Computed values

- cubic YCmH$_3$ (Fd$\bar{3}$m): r²SCAN volume 15 Å³/atom
- PdAu2Cl4 (C2/m): r2SCAN+rVV10 volume 23 Å³/atom
- monoclinic TcO$_3$·H$_2$O (Cm): r²SCAN volume 11 Å³/atom
- orthorhombic Y$_3$AlC$_3$ (Pmma): r2SCAN+rVV10 volume 18 Å³/atom
- triclinic Cs$_5$MnS$_3$I (P1): PBE volume 48 Å³/atom
- orthorhombic Fe$_2$VO$_4$ (Cmmm): r2SCAN+U volume 11 Å³/atom
- hexagonal CaRh$_3$Ge$_2$ (P6/mmm): r²SCAN volume 17 Å³/atom
- antiperovskite Mn3AgN (Pm-3m): r²SCAN volume 13 Å³/atom; vs experiment: volume 12.99 Å³/atom (diffraction)
- CaNiGeH (P4/nmm): r²SCAN volume 15 Å³/atom; vs experiment: volume 15.52 Å³/atom (diffraction)
- triclinic C$_3$H$_3$S$_2$I (P$\bar{1}$): HSE06+D3 volume 17 Å³/atom
- rhombohedral As$_2$TeSe$_2$ (R3m): r2SCAN+rVV10 volume 25 Å³/atom
- monoclinic Sr$_5$Lu$_8$O$_{17}$ (C2/m): r2SCANh volume 14 Å³/atom